When CsPd3Rh3Te12 in P-31m, #162 is calculated with r2SCAN+rVV10, the calculated band gap is 0.0 eV.
When ZrWCo4(100) in F-43m, #216 is calculated with r2SCAN, the work function is 4.4 eV.
We ran r2SCAN on SrCu2SiSe4 in I-42m, #121 and found that its volume is 23 Å³/atom.
We ran derived from a search for surface states (r2SCAN+rVV10) on MgBe3Te2Se2 in Pmn21 (remark: may differ on a face or cut of like energy) and found that its share of the crystal's semilocal gap that the face keeps is 96 %.
When SrZn15S16 in Pmn2_1, #31 is calculated with r2SCANh, the calculated band gap is 3.4 eV.
We ran r2SCAN on Cu4Mo5O17 in P-1 and found that its bulk modulus is 86 GPa.
When Cs3Sn2Cl7 in I4/mmm is calculated with r2SCAN+rVV10, the elongation of the equilibrium shape is 1.22, the flatness of the equilibrium shape is 1, the share of the equilibrium shape on its main form of face is 41 %, the mean surface energy of the equilibrium shape is 0.14 J/m², the formation energy of a 5 nm particle is -1.753 eV per atom and the share of the equilibrium shape on {001} is 28 %.
Experimentally, ZrO (Fm-3m) has a volume of 12.33 Å³/atom (diffraction). When cubic ZrO is calculated with r2SCAN, the volume is 12 Å³/atom.